With DFT (r2SCAN), we obtain for HfWN2 (No. 187) (+1.5% [1-100] uniaxial strain) a cell parameter a of 3.182 angstrom, a c lattice constant of 10.20 angstrom, a density of 14.64 g/cc, an average nearest-neighbor distance of 2.196 angstrom, a shortest W nearest-neighbour distance of 2.167 angstrom and a maximum distance from W to its first-shell neighbors of 2.268 angstrom.

Calculations on InGa4P5 (R3m) with DFT-PBEsol yield a cell parameter a of 3.905 angstrom, a c lattice constant of 48.01 angstrom, a density of 4.309 g/cc, an average nearest-neighbor distance of 2.368 angstrom, a shortest P nearest-neighbour distance of 2.343 angstrom and a maximum distance from P to its first-shell neighbors of 2.537 angstrom.

Calculations on MoNbTi2O8 (No. 12) (external pressure of 2 GPa) with DFT-PBEsol yield a cell parameter a of 9.417 angstrom, a b of 5.826 angstrom, a c lattice constant of 4.710 angstrom, a density of 5.305 g/cc, an average nearest-neighbor distance of 1.963 angstrom and a shortest Mo nearest-neighbour distance of 1.978 angstrom.

Measurements on MgFe2O4 (cubic, Fd-3m) find a density of 4.5 g/cm³. Calculations on MgFe2O4 (No. 141) with DFT-PBEsol yield a cell parameter a of 5.908 angstrom, a c lattice constant of 8.593 angstrom, a density of 4.429 g/cc, an average nearest-neighbor distance of 1.990 angstrom, a shortest O nearest-neighbour distance of 1.984 angstrom and a maximum distance from O to its first-shell neighbors of 2.055 angstrom.

Experimentally, Tl2As2SnS6 (P-3) has a = 6.706 Å (single crystal, 293 K, single-crystal X-ray diffraction) and a density of 5.24 g/cm³ (erniggliite, X-ray density). With DFT-PBE, we obtain for Tl2As2SnS6 (P-3) a cell parameter a of 6.765 angstrom, a c lattice constant of 7.501 angstrom, a density of 4.858 g/cc and an average nearest-neighbor distance of 2.480 angstrom.

Calculations on Pb2TiSnO6 (No. 25) (under biaxial strain of +2% in the (100) plane) with DFT-PBEsol yield a cell parameter a of 3.941 angstrom, a b of 8.094 angstrom, a c lattice constant of 4.228 angstrom, a density of 8.334 g/cc, an average nearest-neighbor distance of 2.053 angstrom and a shortest Ti nearest-neighbour distance of 1.762 angstrom.

Calculations on Fe6PtNi (No. 123) with DFT-PBEsol yield a cell parameter a of 3.908 angstrom, a c lattice constant of 6.184 angstrom, a density of 10.36 g/cc, an average nearest-neighbor distance of 2.468 angstrom, a shortest Pt nearest-neighbour distance of 2.541 angstrom and a maximum distance from Pt to its first-shell neighbors of 3.092 angstrom.

Calculations on InGaAlN3 (No. 8) with DFT-PBE yield a cell parameter a of 10.94 angstrom, a b of 3.279 angstrom, a c lattice constant of 4.669 angstrom, a density of 5.557 g/cc, an average nearest-neighbor distance of 1.957 angstrom and an angle between the a and c axes of the conventional cell of 115.2 degrees.

Calculations on La2AgPb (No. 123) (external pressure of 6 GPa) with DFT-PBEsol yield a cell parameter a of 3.483 angstrom, a c lattice constant of 8.464 angstrom, a density of 9.589 g/cc, an average nearest-neighbor distance of 3.204 angstrom and an average distance from the Pb site to its 8 nearest neighbors of 3.337 angstrom.

With DFT-PBE, we obtain for InGa3Al2N6 (No. 8) (under biaxial strain of +0.75% in the (001) plane) a cell parameter a of 17.02 angstrom, a b of 3.260 angstrom, a c lattice constant of 5.262 angstrom, a density of 5.255 g/cc, an average nearest-neighbor distance of 1.946 angstrom and a shortest In nearest-neighbour distance of 2.116 angstrom.

Calculations on ordered Cd0.5Zn0.5O (No. 160) with DFT-PBE yield a cell parameter a of 3.417 angstrom, a c lattice constant of 17.17 angstrom, a density of 6.019 g/cc and an average nearest-neighbor distance of 2.043 angstrom.

Calculations on Au3Cu4 (No. 44) (under biaxial strain of +1% in the (001) plane) with DFT-PBEsol yield a cell parameter a of 2.796 angstrom, a b of 3.508 angstrom, a c lattice constant of 19.86 angstrom, a density of 14.40 g/cc, an average nearest-neighbor distance of 2.581 angstrom and a shortest Cu nearest-neighbour distance of 2.457 angstrom.